First-principles data

## germanium arsenide (space group C2/m, No. 12)
HSE results
theoretical direct band gap: 1.83 eV
theoretical electronic band gap Eg with SOC included: 1.78 eV
experiment: GeAs (monoclinic layered, C2/m): band gap = 0.8 eV (single crystal, 77 K, scanning tunnelling spectroscopy)

## sodium molybdenum selenide (Na2Mo3Se4) (space group P-1, No. 2)
r2SCANh results
theoretical direct band gap: 1.91 eV
theoretical electronic band gap Eg with SOC included: 1.80 eV
calculated density: 5.76 g/cc
E_hull (compound itself excluded from the hull): -10 meV/atom

## MgGa2SiN4 (space group Pmn21)
HSE results
theoretical direct band gap: 4.58 eV

## TeSeO4 (space group Pca21, No. 29)
HSE results
theoretical direct band gap: 3.65 eV

## lanthanum niobium oxide (LaNb3O6) (space group P6322, No. 182)
HSE results
theoretical direct band gap: 2.31 eV

## strontium neodymium oxide (Sr2Nd2O5) (space group R-3m, No. 166)
HSE results
remark: 4f levels left out
theoretical direct band gap: 5.35 eV

## langbeinite sulfate of potash magnesia
HSE results
theoretical direct band gap: 7.71 eV

## KLaMgTeO6 (space group I-4, No. 82)
HSE results
theoretical direct band gap: 4.53 eV
theoretical electronic band gap Eg with SOC included: 4.54 eV